First-principles data

vdW-DF3-opt2 gives Ba₄N₂HCl (space group R-3m) a volume of 25.5 Å³/atom.

r²SCAN predicts that CuBSSe (space group Cc) has a volume of 15.4 Å³/atom.

When unstrained Ta2O5 (Pmmm) is measured, the volume is 12.73 Å³/atom (diffraction). SevenNet-l3i5 (machine-learned potential) gives Ta₂O₅ (space group Cmmm) (biaxially strained by +2.4% in the (010) plane) a volume of 14.6 Å³/atom.

GGA-PBEsol gives Li2InAlS2Se2 (space group P1) a volume of 22.6 Å³/atom.

LDA predicts that Ge₇C (space group Cm) has a volume of 19.3 Å³/atom.

rev-vdW-DF2 predicts that ZrRu₂Sn (space group Fm-3m) (biaxially strained by +0.5% in the (001) plane) has a volume of 17.1 Å³/atom.

PET-MAD-S 1.6 (machine-learned potential) gives Si₄GeC₃ (space group Cm) a volume of 12.7 Å³/atom.

HSE06 gives Y3TeS2 (space group P-3m1) a volume of 23.4 Å³/atom.

HSEsol gives W₂N (space group Pmmn) a volume of 11.7 Å³/atom.

GGA-PBEsol gives TiW (space group P4/nmm) a volume of 15.9 Å³/atom.

GGA-PBEsol gives InAl₄PAs₄ (space group Imm2) a volume of 23.3 Å³/atom.

HSE06 gives BeAg₂SnTe₄ (space group I-42m) a volume of 30.3 Å³/atom.

optB86b-vdW predicts that Mg₂Pb₂PAs₃ (space group C2) has a volume of 28.9 Å³/atom.

r²SCAN predicts that CoCu5Al6 (space group C2/m) has a volume of 12.6 Å³/atom.

HSE06 predicts that Ti4AsSiN2 (space group P-6m2) has a volume of 12.4 Å³/atom.

LDA predicts that Hf₂ZrSe₂Te₄ (space group P3m1) has a volume of 26.3 Å³/atom.

HSE06 gives BaRhSi₃ (space group Fmm2) a volume of 19.1 Å³/atom.

In the lab, PdSe (P42/mbc) at ambient pressure shows a volume of 19.50 Å³/atom (153 K, diffraction). r²SCAN gives PdSe (space group P4₂/mmc) (at p = 3 GPa) a volume of 21.1 Å³/atom.

r²SCAN predicts that ScCuSi (space group P63/mmc) (-1.6% biaxial strain in the (0001) plane) has a volume of 15.7 Å³/atom.

In experiments on TiTe2 (P-3m1), the volume is 26.76 Å³/atom (diffraction). BLYP gives TiTe₂ (space group Fd-3m) a volume of 31.6 Å³/atom.

r2SCAN+rVV10 predicts that TiMn₂Ga (space group Fm-3m) (biaxially strained by -2.4% in the (001) plane) (remark: doubtful) has a volume of 13.7 Å³/atom.

r2SCAN+D3(BJ) gives Ba₄PoTe₃ (space group Pm-3m) a volume of 43.9 Å³/atom.

r²SCAN gives CaMg5As4 (space group P-3m1) (-4.5% biaxial strain in the (10-10) plane) a volume of 21.0 Å³/atom.

HSE06 predicts that CsCdTlCl₆ (space group P312) has a volume of 35.3 Å³/atom.